First-principles data

Crystal, Symmetry, System, Method, Remark, Result, expt.
SrCaZnGa, F-43m, -, DFT (LDA), -, heat of formation -0.3 eV/atom, -
ordered Ta₀.₅Nb₀.₅WMo₄, "P1̄, no. 2", (100)-plane biaxial strain: +2.4%, DFT-r2SCAN, doubtful, ΔE vs. the undeformed cell 23.57 meV per atom, -
AsGe₂Ti₃Zr₃, "P6̄2m, no. 189", (0001)-plane biaxial strain: +2%, DFT-r2SCAN, -, ε⊥ (normal to the (0001) plane) -1.993 %, -
K2NbO3F, I4mm, -, DFT-r2SCAN, -, theoretical energy gap 2.1 eV, -
F₃Na₃O₃Te, "R3, no. 146", -, DFT-HSE06, -, lowest zone-center optical phonon frequency (negative if imaginary) 125.0 1/cm, -
F₆NbZn, "P312, no. 149", at 5 gigapascals, DFT-r2SCAN, -, lowest zone-center optical phonon frequency (negative if imaginary) 103.3 1/cm, -
NbOsP, "F4̄3m, no. 216", -, GAM, -, atomic volume 16 Å³/atom, -
HgNa₂S₂, "I4/mmm, no. 139", -, SCAN, doubtful: it includes the strain energy of another functional's geometry, heat of formation -0.9 eV/atom, -
Ba₂Lu₂O₅, "P4/mmm, no. 123", -, DFT (LDA), doubtful, hole conductivity effective mass (directional harmonic mean) 0.921 mₑ, -
Au₂Mg₂Y, "I4/mmm, no. 139", at the lattice parameters of YAu₂Al₂, DFT-r2SCAN, -, mean nearest-neighbour (NN) spacing 2.720 Å; mean distance d_avg of the 8 nearest atoms from the Mg site 2.758 Å, -
ordered Ba₀.₅Ca₀.₅PAs, "P1̄, no. 2", -, HSEsol, -, formation energy referenced to the P21/m phases of BaPAs and CaPAs 43.75 meV per atom, -
AlCuGaTa, "Pmmm, no. 47", -, HSE12s, -, theoretical energy gap 0.0 eV, -
gallium(II) sulfide (GaS), "R3̄m, no. 166", under uniaxial strain of -0.5% in the [0001] direction, GW (G0W0@HSE06), -, theoretical smallest direct gap 3.156 eV, "GaS (3-layer polytype, R-3m): band gap 2.55 eV (film, room-temperature photoluminescence)"
CuPtSb, "F4̄3m, no. 216", -, rSCAN, -, density of states within about 0.2 eV of the Fermi energy 0.436 states/eV per atom; mean magnitude of the group velocity on the Fermi surface 9.367 10⁵ m/s, -
BrCl₃KNa₂Tl, "Pm, no. 6", "(001) biaxial strain, ε∥ = +3%, ε⊥ = 0", DFT-HSE06, without LO-TO splitting, highest-frequency Γ mode without LO–TO splitting 151 1/cm, -
Ta2Al3Sn, Fmmm, -, PET-OMat-S (machine-learned potential), -, heat of formation 0.0 eV/atom, -